Within r²SCAN, Sn2 Y1 in Cmcm, #63 is found to have a V/N of 26 Å3/atom.

Ca1 F6 Ge1 in Fm3̄m, #225 was studied in r²SCAN, where its E_f equals -3.3 eV/atom.

Within PBEsol, Mo1 N1 Ta1 in P4/nmm, #129 is found to have a shear modulus of 185 GPa and a Young's modulus (Y) of 466 GPa.

Within r²SCAN, Ruddlesden-Popper Ca₄Ti₃O₁₀(001) surface is found to have an E_vac − E_VBM of 4.6 eV.

Within r²SCAN, As1 S4 Th5(011) surface in Immm, #71 is found to have a surface formation energy of 1.1 J/m^2.

Within r²SCAN, the (101) surface of Mo11NiSi24 in P1 (no spin) is found to have a surface formation energy of 1.8 J/m^2.

Os1 P1 Sc1 in P6̄2m, #189 was studied in r²SCAN, where its magnetization M equals 0.0 μ_B/atom.

Ag1 La3 Se7 Si1 in P6₃, #173 was studied in r²SCAN+rVV10, where its magnetization M equals 0.0 μ_B/atom.

Within HSE06, Gd1 O4 V2 in Imma, #74 is found to have an E_f of -2.9 eV/atom.

La5 O12 W2 in C2/m, #12 was studied in r²SCAN, where its bulk modulus B equals 150 GPa.

Within r²SCAN, Cu4 Gd1 Pd1 in F4̄3m, #216 is found to have a highest magnetic moment on any atom of 7.11 Bohr magnetons, a spontaneous magnetization of 1.01 T, a modulus of the electron spin polarization P(E_F) of 28 % and an energy of the lowest non-ferromagnetic order relative to the ferromagnetic state of 22 meV per magnetic atom.

The (01-12) surface of MgIn2SnO6 in R3 was studied in r²SCAN, where its surface formation energy equals 1.4 J/m^2.

Ag2 Al3 Ba1 in P6/mmm, #191 was studied in r²SCAN, where its E_f equals -0.3 eV/atom.

Within r²SCAN+rVV10, Co1 Cr2 Se4 in C2/m, #12 is found to have a density of 6.10 g/cm3, an energy relative to competing phases of 22 meV atom⁻¹ and an E_coh per atom of 4.01 eV/atom.

Within r²SCAN, the (001) surface of Mn3Co4Ga in I4/mmm is found to have an E_ads(O) from r2SCAN of -1.219 eV.

Within HSE06, Ga1 Li1 O2 in Pna2₁, #33 is found to have a calculated bandgap of 5.1 eV. When it is measured, the band gap is 5.6 eV (orthorhombic).

Ba7PbNb16O48 in Fmm2 was studied in r²SCANh, where its V/N equals 14 Å3/atom.

Within HSE06, olivine-type LiScGeO₄ is found to have a calculated bandgap of 6.0 eV.

cubic perovskite CsCaCl₃ in Pm3̄m, #221 was studied in r²SCAN+rVV10, where its E_f equals -2.7 eV/atom.

Ge3 Si1 Te4(210) surface in Pmn2₁, #31 was studied in the study of adsorption in HSE06+D4 (starting from r²SCAN+rVV10's structures) (remark: at this coverage), where its H adsorption energy (HSE06+D4) equals 0.23 eV.

Within r²SCAN, the (111) surface of Fe3Ge in Pm-3m is found to have a surface formation energy of 1.8 J/m^2.

Ca7 Ni12 O32 V1 in P1, #1 was studied in r²SCAN+U, where its density equals 4.49 g/cm3 and its energy relative to competing phases equals 80 meV atom⁻¹.

Within an estimate of Ce³⁺'s light (PBEsol ΔSCF and a learned potential's force constants, scaled to measurement), Ba1 Cl5 Gd1 in C2/c, #15 is found to have an estimated Ce³⁺ 5d→4f emission energy of 3.40 eV.

Ir5 Mg3 Si2 in P4/mbm, #127 was studied in r²SCAN, where its E_f equals -0.6 eV/atom.

Within r²SCAN, H1 K1 O7 S2(101̄) surface in P2₁/c, #14 is found to have a surface formation energy of 0.1 J/m^2.

Within HSE06, As2 O6 Pb1 in P3̄1m, #162 is found to have a calculated bandgap of 3.9 eV.

Within r²SCAN, neutral Vac_O in Cu2 O2 Pb1 in C2/c, #15 (under oxygen-rich conditions) is found to have an energy of formation of 3.4 eV.

Ba2Mg7 in R-3m was studied in r²SCAN, where its V/N equals 31 Å3/atom.

Zn3 Zr1 in Pm3̄m, #221 (spin-restricted) was studied in r²SCAN, where its V/N equals 16 Å3/atom.

In2 Mg3 Pd4 in R3̄m, #166 was studied in r²SCAN+rVV10, where its V/N equals 17 Å3/atom.

SrMgAg2 in Pnma was studied in r²SCAN+rVV10, where its V/N equals 25 Å3/atom.

As3 In4 Se1(110) surface in Pm3̄m, #221 was studied in r²SCAN+rVV10, where its surface formation energy equals 0.7 J/m^2.